First-principles data

trigonal ZnSiN2 [P3m1, No. 156] was studied in r2SCAN+D3(BJ), where its lowest optical phonon at the zone centre (negative if imaginary) equals 172.7 cm⁻¹.
Within DFT (LDA), a 2D form of rhombohedral Bi2MnTe4 [R-3m, No. 166] (N = 2 layers) is found to have a cleavage energy of 0.26 J/m2.
A (001)-oriented surface of rutile GeO2 [P42/mnm, No. 136] (7.2-Å-thick slab) was studied in PBE0@PBE, where its electron affinity equals 5.86 eV.
A (100)-oriented surface of theta-Al2O3 (5.7-Å-thick slab) was studied in PBE+D3 (remark: doubtful: it includes the strain energy of another functional's geometry), where its surface energy equals 0.83 J/m2. In the lab, Al2O3 (phase not stated) shows a mean surface energy of 0.905 J/m² (polycrystal).
Within DFT-PBE, a (10-11)-oriented surface of rhombohedral Ti3O2 [R-3c, No. 167] (4.2-Å-thick slab) is found to have a density of states within about 0.2 eV of the Fermi level of 0.739 states/eV per atom.
orthorhombic Hf2CN [Pmmn, No. 59] was studied in PET-OMAD-S (machine-learned potential), where its formation energy equals -1.55 eV/atom.
A tantalum substitutional on niobium (Ta_Nb) in orthorhombic Pt2NbSi3 [Pmc21, No. 26] (1/4 substitution) was studied in DFT-r2SCAN, where its density of states within about 0.4 eV of the Fermi level equals 0.285 states/eV per atom.
A neutral Si-on-Te antisite in ZrSiTe [P4/nmm] (24-atom cell, from the pure elements) was studied in SCAN (remark: doubtful: it includes the strain energy of another functional's geometry), where its formation energy equals 1.33 eV.
A 2D form of orthorhombic ordered VOCl0.5Br0.5 [Pmm2, No. 25] (N = 2 layers) was studied in LDA+U, where its largest spin moment on one atom equals 1.864 μB.
Within MACE-MPA-0 (machine-learned potential), Ru2PtNi [Pmmm] is found to have a lowest optical phonon at the zone centre (negative if imaginary) of 117.4 cm⁻¹.
Within DFT (LDA), WSeTe [Cm] is found to have a calculated widest gap near the Fermi level of 0.735 eV and a calculated gap between filled and empty levels of 0.735 eV.
trigonal Si3Ge2Sn [P3m1, No. 156] was studied in DFT-PBEsol, where its formation energy equals 0.08 eV/atom.
Within DFT-HSE06, a 2D form of CrIBr2 is found to have a magnetic moment of 0.75 μB/atom.
Within PBE+D3(BJ), an antimony substitutional on tellurium (Sb_Te) (site 8 of 8) in monoclinic SnMo2WTe8 [Pm, No. 6] (1/16 substitution) is found to have a density of states within about 0.4 eV of the Fermi level of 0.478 states/eV per atom.
Within DFT-PBEsol, tetragonal Ni5FeCoMn [P4/mmm, No. 123] is found to have a magnetic moment of 1.25 μB/atom.
orthorhombic TiHfCSi [Pmn21, No. 31] was studied in DFT-PBEsol, where its lattice constant a equals 3.040 Å, its lattice constant b equals 6.955 Å and its lattice constant c equals 5.093 Å.
A (010)-oriented surface of orthorhombic AlScLuN3 [Imm2, No. 44] (9.0-Å-thick slab) was studied in DFT-r2SCAN, where its mean distance to the nearest neighbour equals 2.128 Å, its distance between the film's outermost nuclei equals 6.981 Å and its shortest distance between two atoms equals 2.033 Å.
The (110) surface of rutile TiO2 [P42/mnm] (9.7 Å film) was studied in DFT-r2SCAN, where its ionization potential equals 7.70 eV. Experimentally, the (110) surface of TiO2 (P42/mnm) has an ionisation energy of 8.2 eV ((110) face).
A sheet of GaAsP2 [Cm] (2 layers) was studied in optB88-vdW (remark: doubtful), where its work function equals 5.78 eV.
A sheet of Tl4O3 [P21/m] (2 layers) was studied in rev-vdW-DF2, where its ionization potential equals 4.73 eV.
Within DFT-r2SCAN, a (001)-oriented surface of alpha-MgH2 [P42/mnm, No. 136] (9.0-Å-thick slab) is found to have an electron affinity of 1.75 eV.
Within DFT-r2SCAN, a (10-10)-oriented surface of trigonal Cu2Ag [P-3m1, No. 164] (4.7-Å-thick slab) is found to have a surface energy of 1.32 J/m2.
A neutral nitrogen-on-carbon antisite (N_C) in rhombohedral Ti3Hf2CN4 [R3m, No. 160] (40-atom cell, μ_i = μ_i(pure element)) was studied in DFT-PBEsol, where its formation energy equals -2.06 eV.
A (110)-oriented surface of sinoite (Si2N2O) (9.3-Å-thick slab) was studied in MACE-MPA-0 (machine-learned potential), where its surface energy equals 1.80 J/m2.